DFT-PBEsol run on (001)-oriented orthorhombic ordered Ge0.25Si0.75 surface (#63), 3.9 Å film, hydrogen-capped finished: ionization potential = 5.07 eV
PBE+D3(BJ) run on Na2ClF (P4/mmm) finished: calculated smallest direct gap = 5.132 eV
DFT-PBEsol run on monoclinic ordered Mg0.2Zn0.2Cd0.6O (#8) (remark: doubtful: the gap is so narrow that the bands may be inverted) finished: hole mass (harmonic mean over directions) = 0.197 m_e
DFT-PBEsol run on (11-20)-oriented hexagonal RuIr surface (#187), 5.4 Å film finished: work function = 4.81 eV
DFT-PBEsol run on (100)-oriented monoclinic tungsten diphosphide surface, 3.7 Å film finished: work function = 4.76 eV
PBE0@PBE run on (010)-oriented monoclinic lanthanum orthotantalate surface (#13), 17.0 Å film finished: ionization potential = 8.28 eV
hybrid DFT (HSE06) run on tetragonal CsKHCl (#99), substitutional Se on the Cl site (Se_Cl), 1 in 8 finished: calculated widest gap near the Fermi level = 3.972 eV, net spin moment of the cell = 1 μB, largest spin moment on one atom = 0.463 μB
DFT-PBE run on HfZrO4 (P21/m), (010) surface, 3.6 Å film finished: mean distance to the nearest neighbour = 1.995 Å, distance between the film's outermost nuclei = 1.926 Å, shortest distance between two atoms = 1.986 Å
SCAN run on monoclinic Pt2NiPdSi4 (#6) finished: density of states within about 0.4 eV of the Fermi level = 0.256 states/eV per atom
DFT-PBE run on orthorhombic CoFe (#67) finished: net magnetic moment = 2.15 μB per atom [measured: CoFe (CsCl type (B2), Pm-3m): saturation moment per atom 2.35 μB (atomically ordered)]
HSE06@PBE run on Zn3S2Se (P3m1) finished: calculated widest gap near the Fermi level = 2.655 eV, calculated gap between filled and empty levels = 2.655 eV
DFT (r2SCAN) run on trigonal HfSSe (#156), two-dimensional crystal, 5 layers (remark: doubtful) finished: electron affinity = 5.03 eV
DFT-PBEsol run on trigonal ordered Ga1.5Al0.5NP (#156), substitutional S on the N site (S_N) (next to 1 Al and 3 Ga), 25% S finished: lattice constant a = 3.558 Å, lattice constant c = 11.93 Å, mean distance from the doped site to its 4 nearest neighbours = 2.370 Å, change in volume per atom = 7.680 %
DFT-PBE run on trigonal Cd6S5Se (#156), neutral vacant S site (Va_S) (site 1 of 5), 36-atom cell, from the pure elements (remark: doubtful: it includes the strain energy of another functional's geometry) finished: formation energy = 2.04 eV
DFT (LDA) run on (010)-oriented orthorhombic copper silver sulfide surface (#63), 13.4 Å film finished: surface energy = 0.58 J/m²
DFT (r2SCAN) run on trigonal AgCuAl3 (#156), substitutional In on the Ag site (In_Ag), 1 in 6 (remark: doubtful) finished: substitution energy = 1.57 eV
revPBE run on orthorhombic ordered Hf0.25Zr0.25Ti0.5Se2 (#25), substitutional In on the Ti site (In_Ti) (site 1 of 2), 1 in 4 (remark: doubtful: it includes the strain energy of another functional's geometry) finished: substitution energy = 2.32 eV
PBE0@PBE run on lithium gallium disulfide, (11-20)-oriented film, about 8 Å thick (on the ordered crystal's own axes), with Se for the outermost S finished: electron affinity = 3.32 eV
MACE-MPA-0 (machine-learned potential) run on (11-20)-oriented rhombohedral Cs4CdAsP surface (#160), 12.4 Å film finished: surface energy = 0.15 J/m²
PW91 run on (100)-oriented orthorhombic In2AlAs2Sb surface (#44), 4.3 Å film (remark: doubtful: it includes the strain energy of another functional's geometry) finished: surface energy = 0.38 J/m²
HSE06@PBE run on rhombohedral BiSbS3 (#160), two-dimensional crystal, 2 layers finished: calculated smallest direct gap = 1.075 eV
DFT (LDA) run on (11-20)-oriented trigonal GaAlNP surface (#156), 8.7 Å film finished: electron affinity = 4.43 eV
TPSS run on cubic KIn3 (#225) (remark: doubtful) finished: density of states within about 0.4 eV of the Fermi level = 0.338 states/eV per atom
DFT-PBEsol run on zinc monoselenide finished: volume = 22.3 Å³ per atom [measured: volume 22.55 Å³/atom (diffraction)]